DFT results

With DFT (r2SCAN), we obtain for Re replacing Sn in Au₅Sn [R32, no. 155] (substituted fraction x = 1/4) a unit-cell parameter a of 5.081 Å, a lattice constant c of 14.51 Å, a doped-site bond distance d<sub>avg</sub>, averaged over the 12 nearest neighbours of 2.867 Å and a change in average atomic volume of -1.982 %. Calculations on Ca substituting for Ti in TiO2-II [Pbcn] (1 in 8) with HISS yield a calculated largest energy gap near the Fermi level of 2.600 eV, a calculated occupied-unoccupied gap of 1.755 eV, a total spin moment per cell of 2 μB and a maximum site-projected spin moment of 0.690 μB. Measurements on TiO2 (Pbcn) find a band gap of 3.18 eV (powder, nanostructure, valence-loss EELS and UV-VIS diffuse reflectance). Calculations on Ba2 La2 Ni1 O12 Te2 [R-3] with r2SCAN+rVV10 yield a maximum site-projected spin moment of 1.692 μB. Calculations on a neutral magnesium-site vacancy (V<sub>Mg</sub>) (next to 1 S and 3 Te) in Mg1 S2 Te2 Zn3 [P3m1] (48-atom simulation cell, with respect to the elemental phases) with DFT (r2SCAN) yield a formation enthalpy of 3.03 eV. With DFT (PBEsol), we obtain for C2 Mg1 N4 Zn1 [I2<sub>1</sub>2<sub>1</sub>2<sub>1</sub>] (remark: doubtful) a directional harmonic mean hole mass ⟨1/m<sub>h</sub>*⟩⁻¹ of 2.010 m0. With HLE17, we obtain for the (010) facet of Al2 In1 Sb3 [Cc] (d<sub>slab</sub> = 20.0 Å) an electron affinity (EA) of 4.56 eV. Calculations on a neutral magnesium-site vacancy (V<sub>Mg</sub>) in Mg2 Ti1 Zr2 [I4/mmm] (65-atom simulation cell) with HSE12s yield an average DOS within approximately ±0.4 eV of the Fermi level of 0.601 states/eV per atom. Calculations on a neutral Co vacancy (site 3 of 3) in Y2FeCo3Si4 [P-4m2] (40-atom cell, from the pure elements) with DFT (r2SCAN) yield a formation enthalpy of 1.72 eV. Calculations on the (100) surface of CsHO [Pnma] (11.0 Å film) with HLE17 yield an ionization potential (IP) of 4.67 eV. Calculations on Hg2Sb12Se7Te14 [R3] (far pair) with rVV10 yield a unit-cell parameter a of 11.32 Å, a lattice constant c of 29.97 Å and a closest separation of the Hg atom pair of 5.850 Å. With r2SCAN+D3(BJ)-ATM, we obtain for a neutral Bi vacancy in MgBi2Te4 [R-3m] (28-atom cell, from the pure elements) (remark: doubtful: it includes the strain energy of another functional's geometry) a formation enthalpy of 3.04 eV. Calculations on a sulfur atom occupying an arsenic lattice site (S<sub>As</sub>) in As2 Ga4 P1 Sb1 [P-4m2] (1/8 substitution) with DFT (PBEsol) yield a calculated occupied-unoccupied gap of 0.000 eV. Calculations on a neutral Sn vacancy (2-fold site) in CaFeSn3 [I4mm] (25-atom cell) with PBEsol+DMFT yield a maximum PM-phase persistent d-shell moment of 2.004 μB and a largest instantaneous d-shell magnetic moment of 2.389 μB. With HSE12s, we obtain for the (11-20) surface of Ti4AlSiN2 [P-6m2] (7.4 Å film) a WF of 3.31 eV. Calculations on the (001) facet of S2 Se2 Y3 [C2/m] (d<sub>slab</sub> = 6.8 Å) with DFT (r2SCAN) yield a WF of 3.72 eV. With HISS, we obtain for the (100) facet of Br2 Cl2 Cs2 Pb1 [I4/mmm] (d<sub>slab</sub> = 14.0 Å) an ionization potential (IP) of 6.11 eV.